First-principles data

[HSE06] Al5P2AsSb2 [R3m], R3m order with 43% unlike pairs: volume = 24.3 Å³/atom
[GGA-PBEsol] Ba₂BiBr [No. 166] (remark: without LO-TO splitting): highest zone-center phonon frequency = 103 cm-1
[MACE-MPA-0 (machine-learned potential)] La₂NiO₄ [No. 64], at 2.5 GPa (remark: doubtful: it relaxed to a cell whose proportions differ from the given one's by over 8%): volume = 13.5 Å³/atom; vs experiment: La2NiO4 (Cmce) at ambient pressure: volume 13.44 Å³/atom (diffraction)
[PET-OMat-S (machine-learned potential)] TbPdAl₅ [No. 123]: lowest optical phonon at the zone centre (negative if imaginary) = 121.5 cm⁻¹
[r²SCAN] Fe₂TeSeS₂ [No. 6], at 4 GPa: density of states within about 0.2 eV of the Fermi level = 0.100 states/eV per atom
[rMS-RPBEl] Pt2Si [I4/mmm]: density of states within about 0.2 eV of the Fermi level = 0.248 states/eV per atom, mean Fermi velocity = 10.44 10⁵ m/s
[GW (G0W0@r2SCAN)] Ga4BPAs4 [Imm2], -1% biaxial strain in the (100) plane: calculated smallest direct gap = 0.868 eV
[r²SCAN] Hf₂ZrCo [No. 36]: longest distance from Zr to its first shell of neighbours = 2.555 Å